At the r2SCAN level, barium strontium titanium oxide (BaSrTi2O6) (P4/mmm) (-2.4% axial strain in the [100] direction) shows a volume of 12.2 Å³ per atom.

According to PBEsol, O2RuS2Sr2 (I4/mmm) (-1.5% biaxial strain parallel to (110)) has an a-axis lattice constant of 4.011 Å, a lattice parameter c of 14.45 Å, a ρ of 5.324 g/cm^3, an average distance from each atom to its closest neighbor of 2.325 Å, a d_min(Ru–first shell) of 2.005 Å and a longest Ru bond length in the first coordination shell of 2.005 Å.

According to PBE, GeSe4Ti (Cmmm) has a volume of 23.8 Å³ per atom.

At the PBEsol level, lead silicide (PbSi7) (Cm) shows a volume of 22.0 Å³ per atom.

According to PBEsol, LaSb5O12 (R-3m) (+1.2% biaxial strain in the (0001) plane) (remark: doubtful) has a directional harmonic mean hole mass ⟨1/m_h*⟩⁻¹ of 1.997 m_e.

At the HSE06 level, lithium copper indium selenide (LiCuIn2Se4) (I-4) (-3.6% biaxial strain parallel to (001)) shows a calculated lowest direct bandgap of 1.304 eV. Experimentally, unstrained LiCuIn2Se4 (alloy, I-42d) has a band gap of 1.5 eV.

At the rigid-ion Morse (force field) level, magnesium zirconium titanium oxide (Mg4ZrTiO8) (C2/m) (+3% axial strain in the [001] direction) shows a volume of 11.7 Å³ per atom.

According to PBE, AsBrHg2 (P3m1) has an electronic density of states near the Fermi level (within about 0.2 eV) of 0.147 states/eV per atom.